Simulation summary

[r²SCAN] ScNO4 in I4_1/amd, no. 141 (remark: doubtful: it includes the strain energy of another functional's geometry): formation enthalpy = -1.5 eV per atom
[PBEsol] Ga2AlNAs2 in P3m1, no. 156: formation enthalpy = -0.2 eV per atom
[r²SCAN] TaGa in P4/mmm, no. 123 (remark: doubtful: it includes the strain energy of another functional's geometry): formation enthalpy = -0.2 eV per atom
[PET-OMat-S (machine-learned potential)] B2 MoW in Pm-3m, no. 221: formation enthalpy = 0.0 eV per atom
[SevenNet-0 (machine-learned potential)] NaPd4Sb2 in R-3m, no. 166: formation enthalpy = -0.5 eV per atom
[PBE+D3] Mg2CdZnO4 in Imm2, no. 44 (remark: doubtful: it includes the strain energy of another functional's geometry): formation enthalpy = -1.8 eV per atom
[PBEsol] Li2TaAsO6 in R3, no. 146 (remark: doubtful: it includes the strain energy of another functional's geometry): formation enthalpy = -2.2 eV per atom
[PBE] SmCr4Cd8 in I4/mmm, no. 139: formation enthalpy = 0.2 eV per atom
[r2SCAN+SOC] ThPt3 in Pm-3m, no. 221: formation enthalpy = -1.1 eV per atom
[MACE-MPA-0 (machine-learned potential)] W4S3Se3Te2 in P3m1, no. 156 (remark: doubtful: it includes the strain energy of another functional's geometry): formation enthalpy = -0.5 eV per atom
[MACE-MPA-0 (machine-learned potential)] Sn3GeO8 in Cmmm: formation enthalpy = -1.8 eV per atom
[AM05] In2Ga3As5 in R3m, no. 160: formation enthalpy = -0.3 eV per atom
[PBE] HfSiC2 in Cm, no. 8 (remark: doubtful: it includes the strain energy of another functional's geometry): formation enthalpy = -0.1 eV per atom
[PBEsol+D3] AuLi5Cl6 in R3 (remark: doubtful: it includes the strain energy of another functional's geometry): formation enthalpy = -1.6 eV per atom
[PBEsol] GeCuTe2 in P4/mmm, no. 123: formation enthalpy = 0.0 eV per atom
[rSCAN] LaTiO2Te in P4/mmm, no. 123 (remark: doubtful: it includes the strain energy of another functional's geometry): formation enthalpy = -2.0 eV per atom
[MACE-MPA-0 (machine-learned potential)] Cu2CdSnO4 in C2/m, no. 12: formation enthalpy = -1.2 eV per atom
[r²SCAN] Cu2SnGeO6 in R3: formation enthalpy = -1.3 eV per atom
[PBEsol] InGaO3 in R32, no. 155 (remark: doubtful: it includes the strain energy of another functional's geometry): formation enthalpy = -1.7 eV per atom
[PBE] Sr2InNbO6 in P4/mmm, no. 123 (remark: doubtful: it includes the strain energy of another functional's geometry): formation enthalpy = -2.5 eV per atom
[PBE] Ge2SSe in Pmn2_1, no. 31 (remark: doubtful: it includes the strain energy of another functional's geometry): formation enthalpy = -0.2 eV per atom
[PBE] monoclinic Ba2BiTaO6: formation enthalpy = -2.6 eV per atom
[SCAN] ThPtSn in F-43m (remark: doubtful: it includes the strain energy of another functional's geometry): formation enthalpy = -1.3 eV per atom
[optB88-vdW] NbSi3C4 in P3m1: formation enthalpy = -0.1 eV per atom
[r2SCAN+D3(BJ)] Al6Te2Se3S in Cm: formation enthalpy = -0.7 eV per atom
[TPSS] 3C-SiC in F-43m (remark: doubtful: it includes the strain energy of another functional's geometry): formation enthalpy = -0.4 eV per atom; vs lab value: formation enthalpy = -0.338 eV/atom (β, cubic, 298 K)
[WC] HfZrTi2O8 in C222 (remark: doubtful: it includes the strain energy of another functional's geometry): formation enthalpy = -3.3 eV per atom
[PBE] Na3H6VO7 in R3, no. 146: formation enthalpy = -1.6 eV per atom
[PBE] β-Si3N4 (remark: doubtful: it includes the strain energy of another functional's geometry): formation enthalpy = -1.1 eV per atom; vs lab value: formation enthalpy = -828 kJ/mol (powder, 298.15 K, fluorine combustion calorimetry)
[r²SCAN] CuPt-ordered In2AsSb in R3m, no. 160 (remark: doubtful: it includes the strain energy of another functional's geometry): formation enthalpy = -0.3 eV per atom
[LDA] Fe6CoPt5 in P4/mmm, no. 123 (remark: doubtful: it includes the strain energy of another functional's geometry): formation enthalpy = -0.1 eV per atom
[PBEsol] HfZr2CN2 in P3m1, no. 156: formation enthalpy = -1.7 eV per atom